Simulation summary

rev-vdW-DF2 gives rhombohedral graphite (C) (R-3m) (started as C2/m) a mean atomic volume of 8.7 Å³ per atom. Experiment gives it a volume of 8.74 Å³/atom (diffraction).
DFT-PBEsol gives HfGeSi4O12 (C2) (remark: doubtful) a directional harmonic mean hole mass ⟨1/mh*⟩⁻¹ of 2.564 m_0.
DFT (r2SCAN) gives B2 FeAl (+2.4% (001) biaxial strain) (remark: doubtful; without LO-TO splitting) a highest Γ-point phonon frequency of 376 cm-1.
DFT-PBEsol predicts that SnSeN2S (I-4m2) (+2% axial strain in the [110] direction) has a mean atomic volume of 15.5 Å³ per atom.
PET-OMat-S (machine-learned potential) predicts that CoNiGeSi (Pm) (-1% (001) biaxial strain) has a mean atomic volume of 12.6 Å³ per atom.
DFT-PBEsol gives Zr2CSi (R-3m) an E_form of -0.79 eV per atom.
MACE-MPA-0+D3(BJ) (machine-learned potential) predicts that LiCuO (I4/mmm) has a mean atomic volume of 11.3 Å³ per atom. In experiments on LiCuO (I4/mmm), the volume is 11.50 Å³/atom (diffraction).
MACE-MPA-0 (machine-learned potential) gives TiNiSi-type MnCoSi ([010], [100] shear strain component = +1.5%) an energy relative to the unstrained structure of 1.129 meV/atom and a τ of 2.017 GPa.